Q: What does PET-OMAD-S (machine-learned potential) give for trigonal ordered Ga0.75Al0.25Sb (P3m1, No. 156) ([1-100], [11-20] shear strain component = +1.5%)?
A: The energy relative to the unstrained cell is 0.449 meV/atom and the shear stress is 0.357 GPa.

Q: What does WC give for orthorhombic SnGeSi2O8 (Cmm2, No. 35) (+3.6% axial strain in the [100] direction)?
A: The calculated smallest direct gap is 1.961 eV.

In experiments on unstrained LiBO2 (P21/c), the volume is 9.26 Å³/atom (diffraction).
Q: What does r2SCAN give for monoclinic lithium metaborate (-1% (001) biaxial strain)?
A: The volume is 9.2 Å³ per atom.

In experiments on Li3CuO3 (phase not stated), the band gap is 0.88 eV (298 K, n-type).
Q: What does B3LYP give for tetragonal Li3CuO3 (P4_2/mnm, No. 136) (-1.5% (001) biaxial strain)?
A: The calculated band gap is 3.08 eV.

Q: What does r2SCAN give for orthorhombic Pt4Pd2Si3 (Amm2, No. 38) ([010], [100] shear strain component = +1.12%)?
A: The density of states within about 0.2 eV of the Fermi level is 0.219 states/eV per atom.

Task: estimate the EAM (force field) result for orthorhombic FeCo9 (Amm2, No. 38) (-2% axial strain in the [010] direction).
Answer: volume 11.1 Å³ per atom

Q: What does PET-OMat-S+D3(BJ) (machine-learned potential) give for monoclinic HfZr2TiO8 (Cm, No. 8) (+1.5% (010) biaxial strain)?
A: The energy relative to the unstrained cell is 5.847 meV/atom and the mean in-plane stress, positive in tension is 4.462 GPa.

Q: What does GW (G₀W₀@LDA) give for trigonal HfSnS3Se (P3m1, No. 156) (-1.2% axial strain in the [1-100] direction)?
A: The calculated band gap is 0.92 eV.

Q: What does optB88-vdW give for orthorhombic ordered BaSi1.5Ge0.5 (Imm2, No. 44) (-1.5% axial strain in the [010] direction)?
A: The volume is 26.9 Å³ per atom.

Q: What does LDA give for tetragonal K2TiMoS6 (P4/mmm, No. 123) (pressure: 6 GPa)?
A: The density of states within about 0.2 eV of the Fermi level is 0.480 states/eV per atom.

As measured, MgTiO3 (R-3) has a band gap of 3.7 eV (298 K).
Q: What does SCAN give for tetragonal magnesium metatitanate (I4/mcm, No. 140)?
A: The calculated band gap is 2.62 eV.

In the lab, CsTe2O6 (R-3m) shows a volume of 15.55 Å³/atom (298 K, diffraction).
Q: What does PBE give for CsTe2O6 (R-3m)?
A: The volume is 16.4 Å³ per atom.

Experimentally, KBiO2 (C2/c) has a volume of 18.92 Å³/atom (diffraction).
Task: estimate the LDA result for tetragonal KBiO2 (P4mm, No. 99).
Answer: volume 16.4 Å³ per atom

Q: What does PBE give for hexagonal Zr5Ni3B (P6_3/mcm, No. 193)?
A: The largest spin moment on one atom is 0.000 μB.

Task: estimate the HSE06 result for orthorhombic KVOSe (Pmm2, No. 25).
Answer: net magnetic moment 0.50 μB per atom

Task: estimate the PET-OMAD-S (machine-learned potential) result for hexagonal HfSiC2 (P6_3mc, No. 186).
Answer: elastic constant C44 33.44 GPa

Q: What does rVV10 give for hexagonal ReNBr (P-6m2, No. 187)?
A: The lattice constant a is 2.987 Å, the lattice constant c is 11.54 Å, the density is 10.44 g/cm³ and the mean distance to the nearest neighbour is 2.393 Å.

Q: What does r2SCAN+rVV10 give for a sheet of MoW3S2Se6?
A: The mean electron effective mass is 0.40 electron masses.

Q: What does r2SCAN give for monoclinic tungsten dioxide (P2_1/c, No. 14)?
A: The mean distance from the W site to its 7 nearest neighbours is 2.078 Å.

Experiment gives Ag2O (Pn-3m) a = 4.72 Å (cuprite) and a density of 7.143 g/cm³ (cubic, 289.8 K).
Task: estimate the PBEsol result for cuprite-type silver(I) oxide.
Answer: lattice constant a 4.710 Å, density 7.368 g/cm³ and mean distance to the nearest neighbour 2.039 Å

Q: What does PBE give for NiAs2 (Pa-3) (on the lattice of PtAs2)?
A: The mean distance to the nearest neighbour is 2.521 Å and the mean distance from the Ni site to its 6 nearest neighbours is 2.521 Å.

Q: What does PBE give for monoclinic In2Al5PAs6 (Cm, No. 8) ([100], [010] shear strain component = +1.8%)?
A: The hole mass (harmonic mean over directions) is 0.194 m_e, the energy relative to the unstrained cell is 0.719 meV/atom and the shear stress is 0.518 GPa.

Q: What does PBE give for wurtzite MgTe (P63mc) (+3% biaxial strain in the (10-10) plane, other dimensions held) (remark: without LO-TO splitting)?
A: The highest zone-center phonon frequency is 237 cm⁻¹.

Task: estimate the PBEsol result for a sheet of Hf2ZrS3Se3 (+2% uniaxial strain along a shortest lattice vector).
Answer: calculated band gap 0.74 eV

Task: estimate the PET-MAD-S 1.6 (machine-learned potential) result for orthorhombic In4GaSb3N2 (Imm2, No. 44).
Answer: formation energy -0.02 eV per atom

Task: estimate the SevenNet-0 (machine-learned potential) result for monoclinic Au2GeS3 (Cc, No. 9) (remark: doubtful: it relaxed to a cell whose proportions differ from the given one's by over 8%; without LO-TO splitting).
Answer: highest zone-center phonon frequency 325 cm⁻¹

Task: estimate the PBE result for GeSb2S4 (I-4m2).
Answer: formation energy -0.16 eV per atom

Task: estimate the PBE0@PBE result for monoclinic ordered WS0.75Se1.25 (Cm, No. 8) (Cm configuration, 45% heteroatomic pairs).
Answer: calculated smallest direct gap 2.486 eV

Q: What does MACE-MPA-0 (machine-learned potential) give for rhombohedral GaLuO3 (R3, No. 146)?
A: The bulk modulus is 135 GPa.

Q: What does PBE give for monoclinic IrPtNi2Si4 (Pm, No. 6) (+2% (100) biaxial strain)?
A: The calculated band gap is 0.00 eV.

Q: What does r2SCAN give for rhombohedral Li2RhPtGa4 (R-3m, No. 166) (+2% (0001) biaxial strain)?
A: The volume is 14.3 Å³ per atom.

Task: estimate the PBEsol result for FeNi7 (Cmmm) (+1.2% uniaxial strain along [001]).
Answer: lattice constant a 4.916 Å, lattice constant b 6.886 Å, lattice constant c 4.974 Å, density 9.204 g/cm³, mean distance to the nearest neighbour 2.453 Å and shortest distance from Fe to its first shell of neighbours 2.455 Å